Calculations on ScTa2Ru3 in P4/mmm with OFR2 yield a density of states within about 0.2 eV of the Fermi level of 0.696 states/eV per atom.
With HSE12s, we obtain for GaAgRhMg in F-43m a density of states within about 0.2 eV of the Fermi level of 0.369 states/eV per atom, a mean Fermi velocity of 9.107 10⁵ m/s, a shear modulus (Hill average) of 29.93 GPa, a Young's modulus (Hill average) of 83.00 GPa, an elastic constant C11 of 134.9 GPa and an elastic constant C12 of 115.7 GPa.
Calculations on Au2Pt in C2/m (+2.4% [100] uniaxial strain, lateral dimensions fixed) with PBEsol yield a density of states within about 0.2 eV of the Fermi level of 0.518 states/eV per atom, an energy relative to the unstrained cell of 7.004 meV/atom and a uniaxial stress, positive in tension of 5.472 GPa.
Calculations on AlMn2Si2 in P-3m1 with HSE06 (remark: not the ground state) yield a density of states within about 0.2 eV of the Fermi level of 0.267 states/eV per atom, a spin polarisation near the Fermi level of -36.33 %, an elastic constant C11 of 124.2 GPa, an elastic constant C12 of 113.7 GPa, an elastic constant C13 of 19.47 GPa and an elastic constant C33 of 348.7 GPa.
With HSE06, we obtain for Hg2GeSnBi4 in I-4 a density of states within about 0.2 eV of the Fermi level of 0.093 states/eV per atom.
Experimentally, NiSi2 (Fm-3m) has a plasma energy of 4.6 eV (Drude fit to optical constants). With r2SCAN, we obtain for nickel disilicide (NiSi2) in Fm-3m a density of states within about 0.2 eV of the Fermi level of 0.272 states/eV per atom, a mean Fermi velocity of 6.645 10⁵ m/s, a Drude plasma energy (mean over directions) of 5.335 eV and a resistivity times mean free path, ρλ (mean over directions) of 13.88 10⁻¹⁶ Ω m².
Calculations on AlAuSr2 in R3m with HISS+SOC yield a density of states within about 0.2 eV of the Fermi level of 0.612 states/eV per atom and a mean Fermi velocity of 4.607 10⁵ m/s.
Calculations on RuNi in R-3m with LDA yield a density of states within about 0.2 eV of the Fermi level of 1.293 states/eV per atom and a mean Fermi velocity of 3.778 10⁵ m/s.
Calculations on Lu2Rh3Ge in R-3m with HSE06 yield a density of states within about 0.2 eV of the Fermi level of 0.447 states/eV per atom.
Calculations on BaPtZn2Ge in I4mm with PBEsol yield a density of states within about 0.2 eV of the Fermi level of 0.423 states/eV per atom, a shear modulus (Hill average) of 27.55 GPa, a Young's modulus (Hill average) of 73.72 GPa, an elastic constant C11 of 121.3 GPa, an elastic constant C12 of 29.79 GPa and an elastic constant C13 of 68.24 GPa.
With LDA, we obtain for BiZnTe in Pmn2_1 (cell parameters taken from NiBiTe) (remark: doubtful) a density of states within about 0.2 eV of the Fermi level of 0.381 states/eV per atom.
Calculations on B20 NiSi in P213 (+2.4% uniaxial strain along [111], other dimensions held) with HSEsol yield a density of states within about 0.2 eV of the Fermi level of 0.244 states/eV per atom, an energy relative to the unstrained cell of 6.270 meV/atom and a uniaxial stress, positive in tension of 7.134 GPa.
Calculations on vanadium monoselenide (VSe) in P-6m2 with PBEsol yield a density of states within about 0.2 eV of the Fermi level of 0.858 states/eV per atom, a mean Fermi velocity of 3.105 10⁵ m/s, a Drude plasma energy (mean over directions) of 4.120 eV, a Drude plasma energy (in the basal plane) of 3.755 eV, a Drude plasma energy (along c) of 4.768 eV and a resistivity times mean free path, ρλ (mean over directions) of 10.43 10⁻¹⁶ Ω m².
Calculations on Al3PdTi2 in R-3m with PBEsol yield a density of states within about 0.2 eV of the Fermi level of 0.948 states/eV per atom, a spin polarisation near the Fermi level of -9.73 % and a largest spin moment on one atom of 0.544 μB.
Calculations on MoNb2TaC4 in Pmm2 with PBEsol yield a density of states within about 0.2 eV of the Fermi level of 0.411 states/eV per atom, a shear modulus (Hill average) of 215.7 GPa, a Young's modulus (Hill average) of 532.8 GPa, a Poisson's ratio (Hill average) of 0.235, a longitudinal speed of sound in a polycrystal of 7.956 km/s and a transverse speed of sound in a polycrystal of 4.683 km/s.
With LDA+SOC, we obtain for C40 titanium disilicide a density of states within about 0.2 eV of the Fermi level of 0.409 states/eV per atom.
Calculations on Mo3Sb in Pm-3n with SG4 yield a density of states within about 0.2 eV of the Fermi level of 0.594 states/eV per atom.
With WC, we obtain for rhombohedral Sb in R-3m (+1.5% biaxial strain in the (10-10) plane) a density of states within about 0.2 eV of the Fermi level of 0.082 states/eV per atom.
With MS2, we obtain for Al2Ga2N3Sb in P3m1 (pressure: 5 GPa) a density of states within about 0.2 eV of the Fermi level of 0.147 states/eV per atom.
Calculations on W5Ta4 in P-3m1 with rSCAN yield a density of states within about 0.2 eV of the Fermi level of 0.642 states/eV per atom.
With r²SCAN+SOC, we obtain for fluorite-type platinum dialuminide in Fm-3m a density of states within about 0.2 eV of the Fermi level of 0.380 states/eV per atom.
With WC, we obtain for Nb4TaN5 in P-6m2 a density of states within about 0.2 eV of the Fermi level of 0.106 states/eV per atom.
With optB86b-vdW, we obtain for TaPt2S3Se3 in P3m1 (-2.4% uniaxial strain along [1-100], other dimensions held) a density of states within about 0.2 eV of the Fermi level of 0.248 states/eV per atom.
With r2SCAN, we obtain for Sc3ZnC in P63/m a density of states within about 0.2 eV of the Fermi level of 0.675 states/eV per atom.